First-principles data

| formula | space group | case | method | remark | result | experiment |
|---|---|---|---|---|---|---|
| CoNi3Ag2 | P2/m, monoclinic | - | r²SCAN | - | density of electronic states g(E) within roughly 0.2 eV on either side of the Fermi level 0.712 states/eV per atom; spin polarisation in the vicinity of the Fermi level -61.66 %; highest spin moment of any atom 2.152 μ_B | - |
| Pb3Sn2Se4Te | R3m | - | HSE03 | - | calculated band gap Eg 0.31 eV | - |
| ScAl5N6 | P-4m2, tetragonal | +1.6% biaxial (110) strain at constant perpendicular cell length | r²SCAN | - | strain energy Es 7.159 meV per atom; avg. in-plane stress (+ = tension) 6.587 GPa | - |
| rock salt SrO | Fm-3m, cubic | -2.4% strain applied along the [111] axis | r2SCAN+D4 | - | static dielectric constant κ 16.3 | unstrained SrO (Fm-3m): static permittivity 13.3 (273 K, dielectric measurement at 2 MHz) |
| ordered Sn0.3Si0.7 | I-4m2, tetragonal | under 1.5 GPa | MS0 | - | volume per atom 23.5 A^3/atom | - |
| TiNiGe | P-6m2, hexagonal | at the lattice parameters of TiIrGe | r²SCAN | - | lowest q = 0 optical phonon frequency ν_opt (minus sign if imaginary) 121.3 cm^-1 | - |
| white tin (Sn) | - | under biaxial strain of -0.8% in the (100) plane | GGA-PBEsol | without LO-TO splitting | highest-frequency Γ mode without LO–TO splitting 135 cm^-1 | unstrained Sn (beta-Sn, body-centred tetragonal, I41/amd): highest zone-centre phonon 125.1 cm⁻¹ (300 K, Raman scattering) |
| LaLu2Zn | P4mm, tetragonal | at the lattice parameters of LaSc2Zn | HSE | - | calculated band gap Eg 0.00 eV | - |
| Ta5Rh | Cmmm, orthorhombic | - | PET-OMat-S (machine-learned potential) | - | bulk modulus B 203 GPa | - |
| Ti2CuGe | P4/mmm | +0.5% biaxial strain in the (001) plane | GGA-PBEsol | - | lowest q = 0 optical phonon frequency ν_opt (minus sign if imaginary) 116.5 cm^-1 | - |
| ordered TaAl0.25Ga0.75B | Cm, monoclinic | - | MACE-MPA-0 (machine-learned potential) | - | bulk modulus B 201 GPa | - |
| RbKPdBr4 | Pmmm | - | HSE | - | E_form -1.40 eV atom⁻¹ | - |
| SiO2 | C2/m, monoclinic | - | GGA-PBEsol | - | static dielectric constant κ 9.4 | SiO2 (amorphous, quartz glass): static permittivity 3.8 |
| pyrite-type RuSe2 | - | - | PET-OMAD-S (machine-learned potential) | - | volume per atom 17.2 A^3/atom | volume 17.42 Å³/atom (diffraction) |
| Al3BP3As | Pmm2, orthorhombic | under biaxial strain of +1% in the (001) plane | r²SCAN | without LO-TO splitting | highest-frequency Γ mode without LO–TO splitting 628 cm^-1 | - |
| Ca4Zn2SbAsBi2 | Cm | - | PET-MAD-S 1.6 (machine-learned potential) | - | lowest q = 0 optical phonon frequency ν_opt (minus sign if imaginary) 47.27 cm^-1 | - |
| Sc2AsPO6 | R3m, rhombohedral | - | GGA-PBEsol | - | static dielectric constant κ 9.8 | - |
| NaLaBi2O6 | R3 | - | BLYP | - | me* 0.59 m0 | - |
| ordered Al0.25In0.25Ga0.5As0.75Sb0.25 | Amm2, orthorhombic | +4.5% biaxial (001) strain at constant perpendicular cell length | HISS+SOC | - | calculated minimum direct band gap 0.266 eV; strain energy Es 46.59 meV per atom; avg. in-plane stress (+ = tension) 6.028 GPa | - |
| Zr2Ni2Sn | Cmmm, orthorhombic | +1.5% biaxial (010) strain at constant perpendicular cell length | r²SCAN | - | lowest q = 0 optical phonon frequency ν_opt (minus sign if imaginary) 86.36 cm^-1 | - |
| Au3AsTe4 | I-42m | +2.25% biaxial strain in the (001) plane | PET-OMAD-S (machine-learned potential) | without LO-TO splitting | highest-frequency Γ mode without LO–TO splitting 175 cm^-1 | - |
| Zn7P | Fm-3m | - | GGA-PBEsol | - | bulk modulus B 94 GPa | - |
| 27R-SiC | R3m, rhombohedral | +1% strain applied along the [0001] axis | GGA-PBEsol | - | strain energy Es 1.699 meV per atom; uniaxial tensile stress (negative in compression) 5.245 GPa | - |
| ordered Sc0.5Al0.25Ga0.25N | C2/m, monoclinic | under biaxial strain of +1.2% in the (001) plane | r²SCAN | - | static dielectric constant κ 40.2 | - |